AgCuZnTiSe$_4$ [I$\bar{4}$] by HSE06 hybrid DFT → formation enthalpy -0.7 eV atom⁻¹
MgNiP [P$\bar{6}$m2] by DFT (PBEsol) → formation enthalpy -0.6 eV atom⁻¹
La2Ru2SiGe [Imma] by DFT (PBEsol) → formation enthalpy -0.7 eV atom⁻¹
Zn$_2$Si [R$\bar{3}$m] by optB88-vdW → formation enthalpy 0.2 eV atom⁻¹
LiAuO$_2$ [C2/m] by RPA@r2SCAN → formation enthalpy -0.9 eV atom⁻¹
TiMo2Sb [Ama2] by HSE06 hybrid DFT (remark: doubtful: it includes the strain energy of another functional's geometry) → formation enthalpy -0.3 eV atom⁻¹
Ag$_5$Pt [Cmmm] by r2SCAN meta-GGA → formation enthalpy 0.0 eV atom⁻¹
LiF$_2$H [P6$_3$/mmc] by RPA@r2SCAN → formation enthalpy -2.4 eV atom⁻¹; vs experiment: LiF2H (R-3m): formation enthalpy -942.5 kJ/mol, or -2.442 eV/atom (298.15 K, National Bureau of Standards evaluation of thermochemical data)